formula & symmetry & case & theory & atomic volume [A^3/atom] & measured \\
\hline
Ag$_{6}$InSr$_{2}$ & P-3m1 & - & revTPSS & 22.4 & - \\
In$_{7}$O$_{32}$ScV$_{8}$ & C2/m & no spin & HSE06 & 13.6 & - \\
B27 iron monoboride & - & - & r2SCAN & 8.1 & volume 8.23 Å³/atom (300 K, diffraction) \\
Co$_{4}$Pt & I4/m & - & r²SCAN+rVV10 & 11.7 & - \\
As$_{2}$BaPt & Cmcm & - & r2SCAN & 23.5 & - \\
Bi$_{8}$NbO$_{48}$Sr$_{16}$Y$_{7}$ & P1 & - & r²SCANh & 14.7 & - \\
chalcopyrite copper indium disulfide & I-42d & - & r2SCAN & 21.2 & volume 21.04 Å³/atom (diffraction) \\
TaBSe & R-3m & - & rev-vdW-DF2 & 15.0 & - \\
Ca4Ti3O10 & Pbca & - & r²SCAN+U & 11.7 & - \\
Ag$_{2}$BeSnTe$_{4}$ & I-42m & - & HSE06+D3 & 28.6 & - \\
Ga$_{2}$Se$_{5}$ & C2/m & - & r²SCAN+rVV10 & 25.5 & - \\
Cu2ZnSiSeS3 & Cm & - & HSE06 & 19.0 & - \\